DFT results

Ag1 Br6 Cs2 Cu1 (C2/m) / HSEsol / formation energy per atom: -1.02 eV per atom
As1 K1 Li6 S2 (R-3m) / a learned potential, on a structure that the potential relaxed and DFT didn't / volume of the MLFF-optimized structure without DFT optimization: 16.36 A^3/atom / ΔE_f with both energy and relaxation from an ML potential instead of DFT: -1.183 eV per atom / energy relative to competing phases from a machine-learning potential, on a geometry optimized with the potential but not with DFT: 48 meV per atom
Na1 Ni1 O2 (P2/c) / r²SCAN / largest site-resolved magnetic moment: 1.61 Bohr magnetons / saturation magnetization: 0.00 T / energetic preference for ferromagnetism over the lowest-lying alternative ordering: -4 meV per magnetic atom; vs expt.: Na1 Ni1 O2 (monoclinic Jahn-Teller distorted layered structure, C2/m): ordered moment = 1 μB (powder, for Ni, neutron diffraction)
Pd1 Pt3 Se4 (Cmmm) / r2SCAN+rVV10 / calculated density: 9.77 g/cm3 / atomisation energy per atom: 4.53 eV per atom / DOS at E_F: 0.049 per eV per atom
Cr1 O6 Sn2 Ta1 (R3) / r2SCAN+rVV10 / calculated density: 6.07 g/cm3 / signed distance to the hull of all other phases (positive above): 46 meV per atom / atomisation energy per atom: 5.88 eV per atom
KAlSi (P4/nmm) / r²SCAN / atomic volume: 24.9 A^3/atom
Cu3 La2 Na1 P3 (P6_3/mmc) / r²SCAN / atomic volume: 19.4 A^3/atom
As1 Ba5 Sb3 (P6_3/mcm) / r²SCAN / largest site-resolved magnetic moment: 0.24 Bohr magnetons / saturation magnetization: 0.04 T / abs(P(E_F)): 17 % / energetic preference for ferromagnetism over the lowest-lying alternative ordering: 7 meV per magnetic atom
Cl1 Pd2 S3 (C2/m) / r2SCAN+rVV10 / calculated density: 4.84 g/cm3 / signed distance to the hull of all other phases (positive above): 29 meV per atom / atomisation energy per atom: 3.66 eV per atom
K2 Na1 O6 Os1 (Fmm2) / HSE / atomic volume: 14.9 A^3/atom
Na1 Sc1 Se4 Sr2 (Cmmm) / G0W0 with the Bethe-Salpeter equation (from r2SCAN) / computed G0W0+BSE optical gap: 3.20 eV / lowest direct exciton energy (G0W0+BSE): 3.20 eV / computed binding energy of the exciton associated with the optical gap: 0.26 eV
Cu2Ni(CN)3 (Cmc21) / r²SCAN / computed lowest direct bandgap: 0.69 eV
TmLuPdPt (F-43m) / GGA-PBE / calculated density: 13.12 g/cm3 / signed distance to the hull of all other phases (positive above): 19 meV per atom / DOS at E_F: 0.54 per eV per atom
Al4 Np1 Pt15 (Cmmm) / r²SCAN / calculated density: 17.66 g/cm3 / signed distance to the hull of all other phases (positive above): 41 meV per atom / atomisation energy per atom: 5.93 eV per atom / DOS at E_F: 0.62 per eV per atom
YMn3Al4O12 (Im-3) / r2SCAN+U / atomic volume: 9.2 A^3/atom
Cl1 F5 I2 Si1 (P1) / r2SCAN+D4 / computed lowest direct bandgap: 1.79 eV
Cs3 Fe3 O12 Ru2 (P1) / r2SCAN+U / calculated density: 4.86 g/cm3 / signed distance to the hull of all other phases (positive above): 141 meV per atom
Cs5CoO4 (I-4) / GGA-PBE / calculated density: 3.53 g/cm3 / atomisation energy per atom: 3.19 eV per atom / DOS at E_F: 0.70 per eV per atom
La5Ni2Te2 (Cmcm) / GGA-PBE / calculated density: 6.84 g/cm3 / signed distance to the hull of all other phases (positive above): 47 meV per atom / atomisation energy per atom: 4.76 eV per atom / DOS at E_F: 1.14 per eV per atom
F3 Mn1 (R-3) / r2SCAN+U+rVV10 / largest site-resolved magnetic moment: 4.00 Bohr magnetons / saturation magnetization: 0.94 T / energetic preference for ferromagnetism over the lowest-lying alternative ordering: 46 meV per magnetic atom; vs expt.: F3 Mn1 (monoclinic, C2/c): ordered moment = 4 μB (for Mn, 4.2 K)
Al1 Bi2 K3 (Ibam) / HSE / computed bandgap energy: 0.83 eV
Eu1 Ga2 Pd1 (Cmcm) / r²SCAN / largest site-resolved magnetic moment: 6.77 Bohr magnetons / saturation magnetization: 1.02 T / abs(P(E_F)): 42 % / energetic preference for ferromagnetism over the lowest-lying alternative ordering: 9 meV per magnetic atom
Fe1 Si1 U1 (Pnma) / r²SCAN / calculated density: 10.77 g/cm3 / signed distance to the hull of all other phases (positive above): -6 meV per atom / atomisation energy per atom: 5.29 eV per atom / DOS at E_F: 0.74 per eV per atom
Nb1 O6 Rb2 Ta1 (P4mm) / r²SCAN / atomic volume: 16.2 A^3/atom